DFT results

We ran PBEsol on AgTa3 in Cmmm, No. 65 and found that its phonon-limited resistivity at 300 K is 22.4 μΩ cm. When Al5As4Sb in I-4m2, No. 119 (+0.5% uniaxial deformation along [001]) is calculated with GFN1-xTB (tight binding), the energy relative to the unstrained cell is 0.076 meV/atom and the uniaxial stress, positive in tension is 0.219 GPa. We ran r²SCAN+D3(BJ)-ATM+SOC on Ba4TeSe3 in R-3m and found that its mean electron mass is 0.41 m_e. When AgPdYMg in F-43m, No. 216 is calculated with PBEsol (remark: without LO-TO splitting), the top optical phonon is 223 cm-1. When Zr2VW in R-3m is calculated with SevenNet-l3i5 (machine-learned potential), the energy of formation is 0.20 eV/atom. When Cu3Ru in I4/mmm, No. 139 is calculated with r2SCAN, the density is 9.986 g/cm³, the mean distance to the nearest neighbour is 2.561 Å, the lattice constant a is 3.702 Å, the lattice constant c is 7.079 Å and the mean distance from the Cu site to its 12 nearest neighbours is 2.580 Å. We ran HISS on Sn4Ag in I4/mmm, No. 139 (remark: without LO-TO splitting) and found that its top optical phonon is 111 cm-1. When GaBiO3 in Cm, No. 8 (-1% equibiaxial strain in (001)) is calculated with HSE06, the lattice constant a is 5.211 Å, the lattice constant b is 5.179 Å, the lattice constant c is 4.825 Å, the density is 8.344 g/cm³, the mean distance to the nearest neighbour is 1.948 Å and the shortest distance from Ga to its first shell of neighbours is 1.821 Å. When GaSnAgF6 in P312, No. 149 (-3% (11-20) biaxial strain, out-of-plane dimension fixed) is calculated with r2SCAN, the lowest optical phonon at the zone centre (negative if imaginary) is -87.72 cm⁻¹, the mean electronic relative permittivity is 3.024 and the long-wavelength refractive index (mean over directions) is 1.739. When SnTiBa2Se6 in Fm-3m, No. 225 is calculated with LDA, the energy of formation is -1.12 eV/atom. We ran MACE-MPA-0 (machine-learned potential) on AgBa2RbBr6 in R3, No. 146 and found that its volume is 41.6 Å³/atom. We ran PET-OMat-S (machine-learned potential) on PtRh2ErB in P4/mmm, No. 123 and found that its lowest optical phonon at the zone centre (negative if imaginary) is 84.85 cm⁻¹. When Sb4AlNAs4 in I-4 (+1% uniaxial strain along [110], other dimensions held) is calculated with PET-OMAD-S (machine-learned potential), the energy relative to the unstrained cell is 0.417 meV/atom and the uniaxial stress, positive in tension is 0.566 GPa. We ran r²SCAN+rVV10 on CuRu2Sc3 in Cmmm, No. 65 and found that its volume is 16.3 Å³/atom. We ran HSE06 on Ca4N2HI in R-3m, No. 166 (remark: without LO-TO splitting) and found that its top optical phonon is 797 cm-1. When TiGeTe in P4/nmm, No. 129 is calculated with HISS, the theoretical band gap is 0.00 eV. When Al3NiRu2 in P-3m1, No. 164 (+4.5% (0001) biaxial strain, out-of-plane dimension fixed) is calculated with PBEsol, the density of states within about 0.2 eV of the Fermi level is 0.262 states/eV per atom, the energy relative to the unstrained cell is 70.12 meV/atom and the mean in-plane stress, positive in tension is 17.68 GPa. We ran r2SCAN on TiLa2MgO6 in R-3, No. 148 and found that its lowest optical phonon at the zone centre (negative if imaginary) is -28.23 cm⁻¹, its mean electronic relative permittivity is 4.851, its long-wavelength refractive index (mean over directions) is 2.202 and its birefringence (extraordinary less ordinary index) is -0.063. We ran vdW-DF2 on ThOHI in R-3m and found that its bulk modulus is 37 GPa. We ran HSE06 on Zr4GeSi in I422, No. 97 and found that its density of states within about 0.4 eV of the Fermi level is 0.423 states/eV per atom and its highest zone-centre vibration of the computed cell is 325.1 cm⁻¹. Experimentally, unstrained In2O3 (R-3c) has a volume of 12.61 Å³/atom (diffraction). We ran r²SCAN+D4 on In2O3 in C2/m, No. 12 (-1.5% uniaxial deformation along [100]) and found that its volume is 12.1 Å³/atom. We ran HSE06+D3(BJ) on SnTiS4 in P-3m1, No. 164 (+2.25% (0001) biaxial strain, out-of-plane dimension fixed) and found that its theoretical band gap is 1.28 eV. We ran PBEsol on PtMgCaGe2 in I-4m2, No. 119 and found that its lowest optical phonon at the zone centre (negative if imaginary) is 83.25 cm⁻¹, its resistivity from phonons at 300 K (in the basal plane) is 13.49 μΩ cm, its resistivity from phonons at 300 K (along c) is 16.74 μΩ cm, its electron-phonon coupling constant λ is 0.235 and its electrons' mean free path at 300 K is 13.55 nm. When SnHgAg2S4 (orthorhombic) is measured, the density is 5.774 g/cm³ (calculated from lattice parameters, X-ray). When SnHgAg2S4 in I-42m, No. 121 is calculated with r2SCAN, the density is 5.568 g/cm³, the mean distance to the nearest neighbour is 2.475 Å, the lattice constant a is 5.756 Å, the lattice constant c is 11.94 Å and the mean distance from Ag to its 4 nearest neighbours is 2.545 Å.